Computed values

Formula  Symmetry  System  Method  Remark  Volume [Å³ per atom]  experiment
ordered Ge1.5Si1.5C2  R3m  -  rev-vdW-DF2  -  13.3  -
Hg2SSe2TeZn2  Amm2  -  Stillinger-Weber (force field)  -  25.9  -
Hf2W7 intermetallic  P-3m1  -  r2SCAN  -  16.8  -
TiAg5 intermetallic  Cmmm  -  SevenNet-l3i5 (machine-learned potential)  -  17.8  -
Mg2V3O8  C2/m  +3% biaxial strain in the (001) plane  r2SCAN  -  10.6  -
Fe4SSb4Se3  P1  -  PBEsol  -  17.1  -
Ni3CuAl2 intermetallic  P3m1  -1.2% biaxial strain in the (11-20) plane  HSE06  -  11.9  -
Sr2HfZrF12 (strontium hafnium zirconium fluoride)  C222  -  HSE06  -  13.8  -
Pd4Ag2ZnGa intermetallic  P4/mmm  -  r2SCAN+SOC  -  15.1  -
Mo3Ag4Cu intermetallic  P2/m  -  r2SCAN  -  16.0  -
Ba2GaNbO6 (barium gallium niobium oxide)  Fm-3m  -  r2SCAN  -  13.1  -
CN2O3Ti12  Cmm2  at 7.5 GPa  PBEsol  -  11.7  -
Zn3Hg2S4Se  I-4m2  -  PET-OMat-S (machine-learned potential)  -  23.4  -
AgAsNi2O6  R3  spins ferromagnetic  r2SCAN  -  10.3  -
KTiCl3 (potassium titanium chloride)  P6_3/mmc  -  r2SCAN  -  24.4  -
Ti3TaAl2N2  P-3m1  -0.5% uniaxial strain along [11-20]  PET-MAD-S 1.6 (machine-learned potential)  -  13.3  -
Sn5C4O  R-3m  -  r2SCAN  -  14.0  -
LiAlO2 (lithium aluminum oxide)  Cm  -  HSE06  -  11.5  LiAlO2 (P41212): volume = 10.52 Å³/atom (diffraction)
Zr2Pd2InP (zirconium palladium indium phosphide)  I-42d  +1.5% biaxial strain in the (100) plane  PBEsol  -  19.6  -
MnZnF4  P1  -  HSE06  not the ground state  12.3  -
NbSe2 (niobium selenide)  P6_3/mmc  -  GFN1-xTB (tight binding)  -  17.4  NbSe2 (P-6m2): volume = 21.56 Å³/atom (diffraction)
Ba2CCl2N2  C2/m  -  PBEsol  -  24.0  -
NaCrHfTe4  Cm  -  SevenNet-0 (machine-learned potential)  -  31.5  -
Pt5PdCo6 intermetallic  Immm  -  r2SCAN  -  13.3  -
FePd7 intermetallic  Fm-3m  +1.5% biaxial strain in the (110) plane  LDA  -  14.1  -
NbAuGa intermetallic  P-6m2  -  PET-MAD-S 1.6 (machine-learned potential)  -  16.8  -
PbSnMgTe3 (lead tin magnesium telluride)  Imm2  +2% biaxial strain in the (100) plane  HSE06  -  31.9  -
MgHgPb2As4 (magnesium mercury lead arsenide)  I-4  +0.5% biaxial strain in the (001) plane  MACE-MPA-0+D3(BJ) (machine-learned potential)  -  29.3  -
WFe2Ni  P4/mmm  +1.6% biaxial strain in the (001) plane  r2SCAN  -  12.0  -
SbScTe3  Cmc2_1  -  rev-vdW-DF2  -  32.3  -
C2H6Zn  P2_1/c  at 3 GPa  PBEsol+D3(BJ)  -  7.4  -
GeMg2O4  I-42d  -  PBEsol  -  12.1  GeMg2O4 (Fd-3m): volume = 10.01 Å³/atom (diffraction)